DFT results

Task: estimate the DFT (r2SCAN) result for zinc-blende ZnS.
Answer: V/N 19.6 A^3/atom
Measurements on ZnS (F-43m) find a volume of 20.51 Å³/atom (diffraction).

Task: estimate the DFT (r2SCAN) result for ThRhGeSi2 (space group I4mm).
Answer: V/N 18.2 A^3/atom

Q: What does DFT (r2SCAN) give for FeSb2 (space group Pnnm)?
A: The V/N is 21.1 A^3/atom.
Experiment gives FeSb2 (Pnnm) a volume of 20.32 Å³/atom (diffraction).

Task: estimate the DFT (r2SCAN) result for cubic perovskite TlMgF3.
Answer: V/N 13.6 A^3/atom

Task: estimate the r²SCAN+rVV10 result for KLiO (space group #64).
Answer: V/N 15.6 A^3/atom

Q: What does DFT (r2SCAN) give for MgMnSi (space group #129)?
A: The V/N is 16.7 A^3/atom.

Task: estimate the r²SCAN+rVV10 result for Pt2Ag4Au3 (space group #164).
Answer: V/N 16.5 A^3/atom

Q: What does r²SCAN+rVV10 give for Na2ZrCl6 (space group R-3)?
A: The V/N is 25.5 A^3/atom.

Q: What does DFT (r2SCAN) give for RbCu2Si (space group #194)?
A: The V/N is 22.9 A^3/atom.

Q: What does DFT (r2SCAN) give for Ag2ZnI4 (space group #227)?
A: The V/N is 32.5 A^3/atom.

Task: estimate the DFT-PBE result for BaRh (space group P63/mmc).
Answer: V/N 30.5 A^3/atom

Task: estimate the r²SCAN+rVV10 result for Tl3ErBr6 (space group C2).
Answer: V/N 37.6 A^3/atom